Calculated properties

formula, symmetry, system, experiment, theory, remark, calculated band-gap energy [eV]
Pb5 Se1 Te5 Zn1, P3m1, -, -, TPSSh, -, 1.01
CdIrNiGa intermetallic, F-43m, -, -, HSEsol, -, 0.00
Fe13Ge3, Pm-3m, -1.5% uniaxial strain along [110], -, HSEsol, -, 0.00
RbLaSe2, R-3m, -, -, MS2, -, 2.52
strontium nitride (SrN₆), P2₁/m, -, -, OFR2, -, 3.86
Pd2Cu13, P-1, -1.5% biaxial strain in the (001) plane, -, HISS, -, 0.00
yttrium uranium oxide (YUO₄), P4/mmm, +2.4% equibiaxial strain in (001), -, HSE06, doubtful, 0.00
C₄HN₅, P2₁/c, "+1.5% [100] uniaxial strain, lateral dimensions fixed", -, r2SCAN+D3(BJ), -, 4.28
rhombohedral perovskite LaAlO₃, -, "(10-10) plane strained biaxially by +2%, remaining dimensions unchanged", "unstrained LaAlO3 (R-3c): band gap = 5.6 eV (single crystal, optical measurement)", r2SCAN, -, 4.33
beta-CsPbBr₃, -, -, -, LDA, -, 1.67
Cr2 Ir1 O8 Sb1, Cmmm, uniaxial strain ε = -1.5% along [001], -, PBEsol, -, 0.00
Fe2Co3, P3m1, -1% uniaxial strain along [0001], -, r2SCAN, -, 0.00